Within RS-DDH, hexagonal lithium phosphide is found to have a calculated band gap of 1.45 eV.
Ba3Sc2Cu2O5S2 (I4/mmm) was studied in HSE06, where its calculated band gap equals 3.05 eV. Experiment gives Ba3Sc2Cu2O5S2 (I4/mmm) a band gap of 3.24 eV (powder, diffuse reflectance).
Within SG4, tetragonal ordered BaS0.5Te0.5 (P4/mmm) is found to have a calculated band gap of 1.57 eV.
monoclinic ordered Mg0.5Cd0.5Se (Cm) (under 1 GPa pressure) was studied in GW (G0W0 from HSE06), where its calculated band gap equals 3.13 eV.
rhombohedral Ga2Mg3O6 (R3m) was studied in HSE06, where its calculated band gap equals 4.22 eV.
Zn2SSe (I-42d) was studied in r2SCAN+rVV10, where its calculated band gap equals 2.25 eV.
Within HSE12, trigonal GaGe5 (P-3m1) is found to have a calculated band gap of 0.00 eV.
double perovskite RuLa2LiO6 was studied in HSE06 (remark: not the ground state), where its calculated band gap equals 2.29 eV.
Pd3Cu (Pm-3m) was studied in r2SCAN+SOC, where its calculated band gap equals 0.00 eV.
Within r2SCAN, orthorhombic HfSH2 (Pmn2_1) is found to have a calculated band gap of 0.39 eV.
Within r2SCAN+D3(BJ), monoclinic ScInO2 (C2/m) is found to have a calculated band gap of 0.00 eV.
Within r2SCAN, ScAlCO (P63mc) (-1.6% uniaxial strain along [1-100]) is found to have a calculated band gap of 1.39 eV.
tetragonal ZnKCsO2 (I4mm) was studied in HSE06, where its calculated band gap equals 3.28 eV.
Within HSE06, tetragonal ordered Cd0.2Mg0.8O (I-4m2) ([001], [100] shear strain component = +4.5%) is found to have a calculated band gap of 3.33 eV.
monoclinic strontium orthoplumbate (P2_1/m) (under 4 GPa pressure) was studied in evGW0@r2SCAN, where its calculated band gap equals 3.53 eV. As measured, Sr2PbO4 (orthorhombic Pbam) at ambient pressure has a band gap of 1.75 eV (powder, 300 K, UV-Vis diffuse reflectance).
Within HSE06, zinc-blende lead(II) selenide is found to have a calculated band gap of 1.07 eV. In experiments on PbSe (cubic, Fm-3m), the band gap is 0.28 eV.